Simulation summary

tetragonal AgGaTe2 in I-42d, tetragonal, ε_[110] = +0.5%, uniaxial by HSE06 => calculated smallest valence-to-conduction band gap at the same k-point 1.182 eV, hole effective mass (harmonic mean over directions) 0.211 m_e, ΔE vs. the undeformed cell 0.110 meV/atom, applied uniaxial stress (σ > 0 for tension) 0.253 GPa; vs experiment: unstrained AgGaTe2 (I-42d): band gap 1.32 eV
monoclinic K2Li2HfS4 in C2/m, monoclinic by rev-vdW-DF2 => calculated smallest valence-to-conduction band gap at the same k-point 1.546 eV
GaB3N4 in Imm2, at 6 GPa by HSE06@PBE => calculated smallest valence-to-conduction band gap at the same k-point 3.446 eV
ZrTi3S8 in R-3m by r2SCAN0 => calculated smallest valence-to-conduction band gap at the same k-point 1.632 eV
Pb3Cd2S2Te3 in Cm by evGW@r2SCAN => calculated smallest valence-to-conduction band gap at the same k-point 1.334 eV
high-pressure clinoenstatite (MgSiO3), biaxial ε∥ = +1%, (100) plane by HSE06 => calculated smallest valence-to-conduction band gap at the same k-point 6.620 eV, median photon energy hν for optical transitions 14.69 eV; vs experiment: unstrained MgSiO3 (enstatite, Pbca): band gap 8.8 eV (300 K, normal-incidence specular reflectance)
rhombohedral Ag3NbS3Se in R3m, rhombohedral by PBEsol => calculated smallest valence-to-conduction band gap at the same k-point 1.933 eV
monoclinic YNaPb2S4 in P2/m, monoclinic, in the unit cell of YNaSn2S4 by HSE06 => calculated smallest valence-to-conduction band gap at the same k-point 1.901 eV
calcite-type GaBO3 by PBEsol => calculated smallest valence-to-conduction band gap at the same k-point 4.160 eV
tetragonal CClN in I4mm, tetragonal, at 3 GPa by DD-PBE0 => calculated smallest valence-to-conduction band gap at the same k-point 8.295 eV
chalcopyrite CdGeP2, (110) in-plane biaxial strain of +2.4%, no out-of-plane cell relaxation by PBEsol => calculated smallest valence-to-conduction band gap at the same k-point 0.530 eV; vs experiment: unstrained CdGeP2 (chalcopyrite, I-42d): band gap 1.8 eV (298 K)
monoclinic In2PbCl2Br2 in C2/m, monoclinic, (001) in-plane biaxial strain of +2.4%, no out-of-plane cell relaxation by HSE06 => calculated smallest valence-to-conduction band gap at the same k-point 2.535 eV
Sc2S3 in Fddd, -1.2% biaxial strain in the (001) plane by DD-PBE0 => calculated smallest valence-to-conduction band gap at the same k-point 1.859 eV; vs experiment: unstrained Sc2S3 (Fddd): band gap 2.53 eV (powder, diffuse reflection spectroscopy)
BiOI, ultrathin sheet, ε_biax = +2.25% in plane by rSCAN => calculated smallest valence-to-conduction band gap at the same k-point 2.012 eV
Ga3AlPAs3 in P3m1, +2% biaxial strain in the (10-10) plane by HSE06 => calculated smallest valence-to-conduction band gap at the same k-point 1.518 eV
orthorhombic CH4N2Te in P2_12_12, orthorhombic by rVV10 => calculated smallest valence-to-conduction band gap at the same k-point 1.771 eV